Calculated properties

ordered Zr0.5Ti0.5Si(100) surface (#31), 5.6 Å thick | r2SCAN (remark: doubtful: it includes the strain energy of another functional's geometry) | specific surface energy: 1.89 J m⁻²
Al6P3Sb2As (C2), (100) surface, 12.3 Å film | PBEsol | electron affinity: 4.27 eV
Mo1 Se1 Te1 (#62), 2D form, 3 layers thick | LDA | cleavage energy: 0.37 J m⁻²
hcp ruthenium metal(0001) surface, 8.5 Å thick | PBE | DOS within ~0.2 eV of E_F: 1.267 states/eV per atom
Al1 Au2, (001)-oriented slab, t ≈ 9 Å, outermost Au atoms replaced with In | PBE | calculated band-gap energy: 0.00 eV
Mo1 O8 Pb2 W1 (#82) | HSE06@PBE | calculated band-gap energy: 4.38 eV
cesium hexaiodostannate(IV) (#225) | PBE0@PBE | calculated band-gap energy: 1.70 eV
Fe1 Ni1 (#166), Zn incorporated on the Ni sublattice, 1 of 16 replaced | PBEsol | lattice constant a: 2.477 Å | cell parameter along the c axis: 12.24 Å | doped-site bond distance d_avg, averaged over the 12 nearest neighbours: 2.508 Å | per-atom volume change ΔV/V_0: 0.717 %
Ge1 La1 O7 Si1 Y1 (#1) | MACE-MPA-0 (machine-learned potential) | G_VRH: 39.01 GPa | VRH Young's modulus: 104.8 GPa | maximum phonon frequency at Γ (simulation cell): 890.3 cm-1 | mixing energy relative to YLaSi2O7 and YLaGe2O7 in the C2 structure: 4.768 meV/atom
cesium hexachlorostannate(IV) (#139) | LDA | electron effective mass: 0.56 m₀
titanium aluminide (#187) | PBE (remark: doubtful: it includes the strain energy of another functional's geometry) | ΔE_f: -0.25 eV/atom [measured: TiAl (P4/mmm): formation enthalpy -0.3773 eV/atom]
Al4 Cu1 Ir1 (#166), neutral H at an interstitial site, 24-atom host supercell | r²SCAN+SOC | DOS within ~0.4 eV of E_F: 0.344 states/eV per atom
As1 Ga4 N1 P2 (#6) | MACE-MPA-0 (machine-learned potential) | atomic volume: 18.9 A^3/atom
ordered AlP0.5As0.5(11-20) surface (#160), 9.9 Å thick | PBE+D3(BJ) (remark: doubtful: it includes the strain energy of another functional's geometry) | specific surface energy: 1.05 J m⁻²
GeSb2Se2Te2 (R3m), sheet, 1 layer | r²SCAN+rVV10 (remark: doubtful) | electron affinity: 5.58 eV
As3 Ga1 In2(100) surface (#44), 6.4 Å thick | PBE | calculated band-gap energy: 0.50 eV
Cd2 Hg1 Mg2 Te6 Zn1 (#5) | HSE06 | calculated band-gap energy: 1.89 eV
Hf1 O8 Ti1 Zr2 (#6) | PBEsol | average distance between Zr and its 5 nearest neighbours: 2.029 Å
hafnium dioxide, 2D form | HSE06 | electron affinity: 2.58 eV
Al5 Mo1 (#2), neutral Al vacancy defect (next to 9 Al and 3 Mo), supercell of 36 atoms, under molybdenum-rich conditions | PET-OMat-S (machine-learned potential) | formation energy: 1.03 eV
cadmium germanium nitride(11-20) surface (#156), 8.2 Å thick | PW91 (remark: doubtful: it includes the strain energy of another functional's geometry) | specific surface energy: 0.58 J m⁻²
scandium aluminate (#155), neutral Al vacancy defect, pure-element reservoirs, 40-atom supercell | WC (remark: doubtful: it includes the strain energy of another functional's geometry) | formation energy: 12.10 eV
hexagonal tungsten carbide (#187), (0001) biaxial strain, ε_∥ = -3% | LDA | DOS within ~0.4 eV of E_F: 0.142 states/eV per atom
Ge2 Mn1 Re1(001) surface (#4), 14.4 Å thick | PBEsol | DOS within ~0.2 eV of E_F: 0.667 states/eV per atom | electron spin polarization in an energy window around E_F: -17.08 % | maximum local spin moment: 2.527 Bohr magnetons
Nb2 Ta1(001) surface (#69), 21.1 Å thick | PBE | ⟨d_NN⟩: 2.825 Å | geometric slab thickness excluding atomic radii: 18.51 Å | shortest interatomic distance d_min: 2.780 Å
ordered Mg0.5Cd0.5O (#123) | PBEsol | Debye temperature from elastic constants: 501.6 K
pyrochlore bismuth pyrostannate | PBE0@PBE | calculated band-gap energy: 4.53 eV [measured: Bi2Sn2O7 (phase not stated): optical gap 2.79 eV (powder, direct-transition Tauc plot, UV-vis diffuse reflectance)]
C7 Hf6 Zr1 (#166), Sc incorporated on the Hf sublattice (site 2 of 3), Sc doping level: 16.7% | PW91 | DOS within ~0.4 eV of E_F: 0.226 states/eV per atom
Co2 Pd1 (#164) | PBE | lattice constant a: 2.629 Å | cell parameter along the c axis: 6.301 Å | density ρ: 9.875 g/cm3 | ⟨d_NN⟩: 2.495 Å | shortest interatomic distance d_min: 2.427 Å
ordered Si0.5Ge0.5(11-20) surface (#156), slab thickness 5.9 Å, H-passivated | PBEsol | ionization energy: 4.69 eV
Nb1 O8 Ta2 W1 (#47) | r2SCAN | average distance between W and its 6 nearest neighbours: 2.032 Å
rutile germanium oxide(101) surface, 9.7 Å thick | r2SCAN | specific surface energy: 1.83 J m⁻²